First-principles data

formula & symmetry & case & functional & remark & result & measured \\
\hline
europium oxysulfate & No. 15 & - & HSE06 & - & calculated bandgap energy 3.00 eV & - \\
Zn3In2S6 & P3m1 & - & revPBE & - & atomic volume 23.0 Å³ per atom & volume = 22.29 Å³/atom (diffraction) \\
ZrTe$_3$O$_8$ & No. 206 & - & r2SCANh & - & lattice parameter a 11.374 Å & a = 11.308 Å (293 K, diffraction) \\
AgCd2GaS4 & Pmn21 & - & MS2 & - & atomic volume 23.4 Å³ per atom & volume = 23.30 Å³/atom (293 K, diffraction) \\
AlB2-type TaB2 & P6/mmm & - & HSEsol & - & isotropic modulus of rigidity 230 GPa; orientation-averaged Young's modulus 561 GPa; Poisson coefficient ν in the isotropic approximation 0.222; second-order elastic constant C$_{11}$ 668 GPa; second-order elastic constant C$_{12}$ 146 GPa; second-order elastic constant C$_{13}$ 222 GPa & shear modulus = 228 GPa (powder), Young's modulus = 551 GPa (powder) \\
hexagonal InGaO$_3$ & No. 194 & - & r2SCAN & - & formation energy from the elements -1.97 eV/atom & - \\
CsDyZnTe$_3$ & No. 63 & based on the r²SCAN-rVV10 crystal structure & HSE06 & 4f levels left out & calculated bandgap energy 2.06 eV & band gap = 2.12 eV (approximate value) \\
pentasilver orthoperiodate & No. 167 & - & optB88-vdW & - & formation energy from the elements -0.29 eV/atom & - \\
Heusler Co$_2$TiAl & - & - & r2SCANh & - & lattice parameter a 5.848 Å & a = 5.847 Å \\
Cu3PS4 & Pmn21 & - & r2SCAN+rVV10 & - & atomic volume 16.9 Å³ per atom & volume = 17.52 Å³/atom (diffraction) \\
magnesium monosulfide & No. 216 & using the r²SCAN-relaxed structure & HSE06 & - & calculated bandgap energy 4.53 eV & - \\
Ba$_2$TbNbO$_6$ & No. 87 & - & r2SCAN0 & - & lattice parameter a 5.946 Å; lattice parameter c 8.472 Å & a = 5.984, c = 8.482 Å (diffraction) \\